According to r2SCAN, Be4Mg3Te7 (C2) has a cell volume per atom of 27 Å³/atom.
At the PBEsol level, Pd6SiTe2 (P-62m) shows a cell volume per atom of 17 Å³/atom.
At the r2SCAN level, Y11NaC6 (Cm) shows a cell volume per atom of 23 Å³/atom.
At the r2SCAN level, Ni3CoGe4 (Pmn2_1) shows a cell volume per atom of 13 Å³/atom.
According to r2SCAN+rVV10, BiMgSbO6 (P321) has a cell volume per atom of 12 Å³/atom.
According to r2SCAN, Lu15Co16Ni17 (F-43m) has a cell volume per atom of 14 Å³/atom.
At the r2SCANh level, W24N47Cl (P1) shows a cell volume per atom of 20 Å³/atom.
At the r2SCAN level, SnCuRhMg (F-43m) shows a cell volume per atom of 16 Å³/atom.
According to r2SCAN, InZr4N5 (R-3m) has a cell volume per atom of 14 Å³/atom.
At the r2SCAN level, In26WLiP26 (F-43m) shows a cell volume per atom of 26 Å³/atom.
At the r2SCAN level, Ti2BN (Cmcm) shows a cell volume per atom of 10 Å³/atom.
In the lab, TiMgO3 (R-3) shows a volume of 10.25 Å³/atom (diffraction). At the r2SCAN+U level, geikielite (TiMgO3) shows a cell volume per atom of 10 Å³/atom.
According to r2SCAN, ReAgN2 (P-6m2) has a cell volume per atom of 12 Å³/atom.
According to r2SCAN, CoScSi (P-62m) has a cell volume per atom of 15 Å³/atom.
According to r2SCAN, FeZrSb (F-43m) has a cell volume per atom of 20 Å³/atom.
According to r2SCAN, WScC2 (R-3m) has a cell volume per atom of 11 Å³/atom.
At the r2SCAN level, Ir7Zn4Ge6 (Im-3m) shows a cell volume per atom of 15 Å³/atom.
At the r2SCAN level, TaAsO5 (Ama2) shows a cell volume per atom of 15 Å³/atom.
According to r2SCAN+rVV10, TaRhO4 (I4_1md) has a cell volume per atom of 11 Å³/atom.
According to r2SCAN, Cu2Ge3Te2I4 (P-3m1) has a cell volume per atom of 30 Å³/atom.
According to r2SCAN+rVV10, Ir3Cs2Sb3 (P6_3/mcm) has a cell volume per atom of 34 Å³/atom.
According to PBEsol, CsSc2PaS4 (R-3m) has a cell volume per atom of 21 Å³/atom.
At the r2SCAN level, Cu24Ge7Te (Imm2) shows a cell volume per atom of 13 Å³/atom.
At the r2SCAN+U+rVV10 level, Mn13As12O38H14 (P-1) shows a cell volume per atom of 13 Å³/atom.
At the r2SCAN level, ZrYAs2 (R-3m) shows a cell volume per atom of 22 Å³/atom.
At the HSE06 level, In2PtIr2S2 (C2/m) shows a cell volume per atom of 18 Å³/atom.
According to r2SCAN, AlTaB4 (P6/mmm) has a cell volume per atom of 9 Å³/atom.
At the r2SCANh level, PbCu16Zn8Si7Te16S16 (P2) shows a cell volume per atom of 22 Å³/atom.
At the r2SCAN level, Ga4PtRu2 (I4/mmm) shows a cell volume per atom of 14 Å³/atom.
According to HSE06+D3, InZn2AgTe4 (I-42m) has a cell volume per atom of 30 Å³/atom.
At the r2SCAN level, CeNa2O3 (C2/c) shows a cell volume per atom of 14 Å³/atom.
According to r2SCAN, Ga3ScO6 (Cm) has a cell volume per atom of 11 Å³/atom.